First-principles data

| Crystal | Space group | System | experimental value | Method | Work function [eV] |
|---|---|---|---|---|---|
| YPd2Sn | Fm-3m | (331) surface | - | r²SCAN | 3.31 |
| hexagonal N6Ta5 | P6_3/mcm, no. 193 | (0001) face | - | PBEsol | 3.68 |
| tetragonal Cu3Se4Si | I-42m, no. 121 | (001) face | - | r²SCAN | 5.49 |
| GeSe | Cmcm | (010) surface | GeSe (Pnma): work function 5.27 eV (photoemission) | r2SCAN+D4 | 4.76 |
| orthorhombic N2ScTi2 | Immm, no. 71 | (105) face | - | r2SCAN+rVV10 | 3.05 |
| tetragonal GaInRh2 | P4/mmm, no. 123 | (110) face | - | r²SCAN | 4.60 |
| ζ-MnZn13 | - | (20-1) face | - | r²SCAN | 4.15 |
| Hf3AuN | Cmcm | (130) surface | - | r²SCAN | 3.90 |
| monoclinic Fe5Sn | C2/m, no. 12 | (21-1) face | - | r²SCAN | 3.89 |
| tetragonal La3N6Ti2 | I4/mmm, no. 139 | (107) face | - | r²SCAN | 3.23 |
| hexagonal Al9Mn3Si | P6_3/mmc, no. 194 | (10-10) face | - | r²SCAN | 4.48 |
| orthorhombic B4NbW2 | Immm, no. 71 | (112) face | - | r²SCAN | 4.56 |
| MoBe | Cmcm | (010) surface | - | r²SCAN | 4.99 |
| orthorhombic CScTa | Pmmn, no. 59 | (001) face | - | r²SCAN | 2.79 |
| orthorhombic NbO4Ru | Cmmm, no. 65 | (010) face | - | r²SCAN | 5.09 |
| 1T-silicon ditelluride | - | (10-11) face | - | r2SCAN+D4 | 5.29 |